DFT results

## Ag-Cd-Sn compound AgCd₆Sn (No. 123)
LDA results
computed electronic band gap: 0.00 eV

## HfTa₂SiC₄ (No. 156)
HISS results
computed electronic band gap: 0.00 eV

## InTeO₃H (No. 2)
HSE results
computed electronic band gap: 2.96 eV

## calcium magnesium antimonide (CaMgSb) (No. 139), uniaxial strain ε = -3% along [001]
PBEsol+D3 results
computed electronic band gap: 0.00 eV

## bismuth indium selenide (Bi₃InSe₆) (No. 166), R3̄m ordering, 17% unlike pairs
rev-vdW-DF2 results
computed electronic band gap: 0.33 eV
lab value: Bi1.5In0.5Se3 (alloy, R-3m): band gap = 0.6 eV (film, optical)

## ordered AuCd₀.₅Zn₀.₅ (No. 123)
r²SCAN results
computed electronic band gap: 0.00 eV

## C₃₄H₄₄ (No. 2), under an applied pressure of 4.5 GPa
evGW0@r²SCAN results
computed electronic band gap: 2.89 eV

## C₅FeO₅ (No. 15), under an applied pressure of 4 GPa
rVV10 results
computed electronic band gap: 3.21 eV

## MgGeZnSe3 (P3m1), at 0.5 GPa
GGA-PBEsol results
computed electronic band gap: 0.00 eV

## La₆BiSbSe₆ (No. 8)
HSE results
computed electronic band gap: 1.34 eV

## potassium aluminum telluride (KAlTe₂) (No. 84), under biaxial strain of +3% in the (001) plane
M08-SO results
computed electronic band gap: 4.30 eV

## YbB12 (Fm-3m)
GGA-PBEsol results
computed electronic band gap: 0.00 eV
lab value: band gap = 0.01 eV (cubic, NaCl-type arrangement of Yb and B12 cubo-octahedra, single crystal, dc resistivity)

## sodium scandium telluride (NaScTe₂) (No. 166)
MS1 results
computed electronic band gap: 1.13 eV
lab value: band gap = 1.2 eV (powder, optical absorption)

## titanite-type CaSi₂O₅
GGA-PBEsol results
computed electronic band gap: 4.89 eV

## AgBC₄N₄ (No. 215), uniaxial strain ε = -0.8% along [001]
DD-r²SCANH results
computed electronic band gap: 8.50 eV

## strontium manganese nickel germanide (SrMnNiGe₂) (No. 5)
HSE results
computed electronic band gap: 0.00 eV

## ordered Mg₀.₃₇₅Hg₀.₂₅Zn₀.₃₇₅S (No. 156)
HSE results
computed electronic band gap: 2.05 eV

## CS₁₄ (No. 166), under an applied pressure of 8 GPa
RS-DDH results
computed electronic band gap: 3.12 eV

## Ta-Ni compound Ta₃Ni₄ (No. 139), under biaxial strain of -1.6% in the (110) plane
HSE results
computed electronic band gap: 0.00 eV

## TaNbCo4 (P-3m1), P-3m1 order with 62% unlike pairs
SOGGA results
computed electronic band gap: 0.00 eV

## A15 V₃Co, under biaxial strain of +1% in the (110) plane
HSE results
computed electronic band gap: 0.00 eV

## Pd-Ag-Sn compound PdAgSn (No. 129)
r²SCAN results
computed electronic band gap: 0.00 eV

## Pd2AuMg (P42/mmc), +0.5% uniaxial strain along [110]
rev-vdW-DF2 results
computed electronic band gap: 0.00 eV

## wurtzite InP
HSE results
computed electronic band gap: 1.47 eV
lab value: InP (P63mc): band gap = 1.42 eV (nanostructure, 300 K, photoluminescence)

## Ti-Ru-Ga compound Ti₃Ru₂Ga₃ (No. 189)
HSE results
computed electronic band gap: 0.00 eV

## Fe-Pd-Pt-Ni compound FePd₂PtNi₄ (No. 6)
GGA-PBEsol results
remark: doubtful: it relaxed to a cell whose proportions differ from the given one's by over 8%
computed electronic band gap: 0.00 eV

## SrRh2SiGe (P4/nmm)
GGA-PBEsol results
computed electronic band gap: 0.00 eV

## Ca₃Al₃Sn₂SbO₁₄ (No. 150)
r²SCAN results
computed electronic band gap: 3.29 eV

## Bi₂OS₂ (No. 129), under an applied pressure of 8 GPa
DD-r²SCANH results
computed electronic band gap: 1.05 eV
lab value: Bi2OS2 (tetragonal layered, CeOBiS2 type, P4/nmm) at ambient pressure: band gap = 0.99 eV (powder, diffuse reflectance)

## SrAl2O4 (P21), -1.5% biaxial strain in the (010) plane, other dimensions held
revM11 results
computed electronic band gap: 11.65 eV
lab value: unstrained SrAl2O4 (P21): optical gap = 6.5 eV (onset of fundamental absorption in VUV spectra)

## Nb-Au compound Nb₈Au (No. 139)
HISS results
computed electronic band gap: 0.00 eV

## LuTeF (Cmcm)
r²SCAN+D3(BJ) results
computed electronic band gap: 1.76 eV